Calculated properties

Pd-Cu-Sn compound PdCu2Sn2 [P-6m2, hexagonal], Li(Pd) center, substitution level 1/6
functional: DFT-r2SCAN
a: 4.422 Å
c lattice constant: 5.262 Å
average of the 11 shortest interatomic distances from the doping site: 2.701 Å
lattice volume change on a per-atom basis: -0.990 %

FrGaP (francium gallium phosphide) [Immm, orthorhombic], v(Fr)× center, relative to the pure elements, supercell of 30 atoms
functional: r2SCAN+SOC
formation enthalpy: 1.69 eV

In2Ga4Te5Se, v(Te)× center (site 5 of 5) in a sheet, 36-atom supercell
functional: DFT-PBEsol
remark: doubtful
E_vac − E_CBM: 3.78 eV

molybdenum mononitride (MoN) [P63/mmc, hexagonal], v(N)× center, 32-atom supercell
functional: DFT-r2SCAN
average outward displacement of the defect's nearest neighbors: -0.013 Å
maximum host-atom displacement: 0.058 Å

Na4InBr5 (sodium indium bromide) [I4/m, tetragonal], (100) surface plane, 14.4 Å thick film
functional: DFT-HSE06
calculated direct band gap: 3.094 eV

Fe-Co-Ni-Pt compound Fe4Co3NiPt4 [Imm2, orthorhombic]
functional: PBEsol+DMFT
long-time d-shell moment in the paramagnet (maximum over sites): 2.691 μB
max. instantaneous d moment: 2.872 μB

WPt [Amm2], Pd substituting for Pt (next to 4 Pt and 8 W), 1 in 18
functional: DFT-r2SCAN
average DOS within approximately ±0.4 eV of the Fermi level: 0.556 states/eV per atom

WRh5 [Amm2]
functional: DFT-HSE06
average DOS within approximately ±0.2 eV of the Fermi level: 0.738 states/eV per atom

RbKTeF6 [P3], neutral Cu interstitial, 27-atom cell
functional: DFT-r2SCAN
calculated largest gap near E_F: 1.909 eV
calculated HOMO-LUMO energy gap ΔE_HL: 1.253 eV

α-cristobalite silicon dioxide [P41212, tetragonal]
functional: BKS (force field)
V/N: 13.2 Å3/atom
expt.: volume 14.35 Å³/atom (diffraction)

CaScB4 (calcium scandium boride) [P6/mmm, hexagonal], Lu(Sc) center, substitution level 1/4
functional: DFT-r2SCAN
a: 3.204 Å
c lattice constant: 7.583 Å
average of the 12 shortest interatomic distances from the doping site: 2.551 Å
lattice volume change on a per-atom basis: 1.408 %

TiVMo2N4 (titanium vanadium molybdenum nitride) [P-6m2, hexagonal], (11-20) surface plane, 5.6 Å thick film
functional: WC
remark: doubtful: it includes the strain energy of another functional's geometry
surface formation energy: 2.92 J m⁻²

Sr2Ag3In6 [P-62m], (10-10) surface, 7.3 Å film
functional: DFT-HSE06
remark: doubtful: it includes the strain energy of another functional's geometry
surface formation energy: 0.70 J m⁻²

TiPo [P63/mmc, hexagonal]
functional: DFT-PBEsol
average DOS within approximately ±0.4 eV of the Fermi level: 0.856 states/eV per atom

Mg-La-Pt-Pd compound Mg4La2PtPd [Amm2, orthorhombic], (010) surface plane, 6.4 Å thick film
functional: HISS
average DOS within approximately ±0.2 eV of the Fermi level: 0.548 states/eV per atom

GeBiSbTe4 [Cm, monoclinic]
functional: SCAN+rVV10
calculated electronic band gap: 0.29 eV
expt.: GeBiSbTe4 (trigonal, R-3m): band gap 0.2 eV

Nb2PdSi2 (niobium palladium silicide) [P4/mbm, tetragonal], (100) surface plane, 19.1 Å thick film
functional: r2SCAN+SOC
calculated electronic band gap: 0.00 eV

Ba2YB2O6Cl [P21/m, monoclinic], Lu(Y) center, substitution level 1/4
functional: DFT-HSE06
remark: doubtful: it includes the strain energy of another functional's geometry
substitution energy: 0.27 eV

Sc-Cu compound Sc3Cu [Immm, orthorhombic], (010) surface plane, 4.8 Å thick film
functional: HISS
calculated electronic band gap: 0.00 eV

Ca-Y-Cu compound Ca2YCu2 [P4/mbm, tetragonal]
functional: HSE12s
average DOS within approximately ±0.4 eV of the Fermi level: 0.612 states/eV per atom

NaSr4B3N6 [Im-3m, cubic]
functional: DFT-PBEsol
V/N: 15.0 Å3/atom
expt.: volume 15.48 Å³/atom (diffraction)

(100) Sc4SbTe3 surface [I4/mmm, tetragonal], 5.8 Å thick film
functional: DFT-PBEsol
surface formation energy: 0.38 J m⁻²

Ga2AlN2As [Pm, monoclinic], v(N)× center (site 1 of 4), relative to the pure elements, supercell of 24 atoms
functional: DFT-r2SCAN
formation enthalpy: 2.30 eV

CsNaZnS2 [C2/c], (100) surface, 10.0 Å film
functional: DFT (LDA)
ionisation energy: 4.84 eV